Calculated properties

Compound	Space group	Case	measured	Theory	Remark	Result
3R-tungsten disulphide	R3m	isolated sheet, 3 layers	WS2 (R3m): ionisation energy = 5.74 eV (film, 1 layer)	vdW-DF-cx	doubtful	valence band maximum below the vacuum level 5.21 eV
SnGe (10-10)	P6₃mc	3.7 Å film, hydrogen-capped	-	LDA	-	surface energy referenced to the bulk and molecular H₂ 0.311 J m⁻²
CrGaS2Br2	Pmm2	Hg substituting for Ga, 16.7% Hg	-	rev-vdW-DF2	-	M_tot per cell 17 μ_B; largest on-site spin moment 2.802 μ_B
NbMo	-	(010) film, about 9 Å thick ({110} on the underlying cubic axes), with Ta for the outermost Mo	-	PBE	-	near-Fermi-level density of states (DOS, window half-width ≈ 0.2 eV) 1.033 states/eV per atom